DFT results

Calculations on orthorhombic Zr2ZnGa5 (Cmmm) with GGA-PBEsol yield an atomic volume of 17 Å³ per atom.
With MS1, we obtain for tetragonal RbN3 (P4/mmm) an atomic volume of 20 Å³ per atom.
Calculations on tetragonal In2SiS (I-42d) with r²SCAN yield an atomic volume of 27 Å³ per atom.
With SevenNet-0 (machine-learned potential), we obtain for trigonal Ba3HfTi2O9 (P-3m1) an atomic volume of 14 Å³ per atom.
Calculations on rhombohedral LiCaRuGa3 (R3m) (-1.5% biaxial strain in the (0001) plane) with HSE06 yield an atomic volume of 17 Å³ per atom.
With r²SCAN, we obtain for In2O3 (C2/m) an atomic volume of 13 Å³ per atom. Experimentally, In2O3 (R-3c) has a volume of 12.61 Å³/atom (diffraction).
With r2SCAN+rVV10, we obtain for tetragonal ordered Nb0.125Ta0.875 (P4/mmm) an atomic volume of 18 Å³ per atom.
With r²SCAN, we obtain for hexagonal NaBeBi (P6_3/mmc) an atomic volume of 25 Å³ per atom.
Calculations on Fr2PdH6 (Fm-3m) with GGA-PBEsol yield an atomic volume of 20 Å³ per atom.
Calculations on PdAuCu (I4mm) with LAK (remark: doubtful: it relaxed to a cell whose proportions differ from the given one's by over 8%) yield an atomic volume of 16 Å³ per atom.
Calculations on orthorhombic Ag2O (Pnma) with GGA-PBEsol yield an atomic volume of 14 Å³ per atom. As measured, Ag2O (Pn-3m) has a volume of 17.98 Å³/atom (diffraction).
Calculations on wurtzite CdTe (P63mc) (+0.5% uniaxial strain along [0001]) with SCAN yield an atomic volume of 35 Å³ per atom. In experiments on unstrained CdTe (F-43m), the volume is 34.01 Å³/atom (diffraction).
With HSE06, we obtain for monoclinic Nb2Zr4B3C (C2) an atomic volume of 16 Å³ per atom.
Calculations on Sr2GeS4 (P21/m) with r²SCAN yield an atomic volume of 25 Å³ per atom.
With GGA-PBEsol, we obtain for orthorhombic Na2PtS2 (Immm) an atomic volume of 20 Å³ per atom.
Calculations on trigonal Pt3Se4Te2 (P3m1) with r2SCAN+D3(BJ) yield an atomic volume of 22 Å³ per atom.
With PET-OMat-S (machine-learned potential), we obtain for tetragonal TaAu4 (I4/m) an atomic volume of 18 Å³ per atom.
With SOGGA, we obtain for orthorhombic SO2 (Fdd2) an atomic volume of 21 Å³ per atom. Measurements on SO2 (Aea2) find a volume of 18.45 Å³/atom (143 K, diffraction).
Calculations on cubic CsNa2Bi (Fm-3m) with r²SCAN yield an atomic volume of 34 Å³ per atom.
With GGA-PBEsol, we obtain for tetragonal CsRb2KS2 (P-4m2) (+3.6% uniaxial strain along [100]) an atomic volume of 38 Å³ per atom.
Calculations on trigonal SnSi6C (P3m1) (at 15 GPa) with mBEEF yield an atomic volume of 17 Å³ per atom.
Calculations on BaCrF6 (R-3m) (at 4 GPa) with r²SCAN yield an atomic volume of 13 Å³ per atom. In experiments on BaCrF6 (R-3m) at ambient pressure, the volume is 13.83 Å³/atom (diffraction).
With BEEF-vdW, we obtain for orthorhombic Sn3PbSi2 (Imm2) (+3.6% biaxial strain in the (100) plane) an atomic volume of 34 Å³ per atom.
Calculations on monoclinic Cu2CoIrS4 (Pm) with LDA+U yield an atomic volume of 16 Å³ per atom.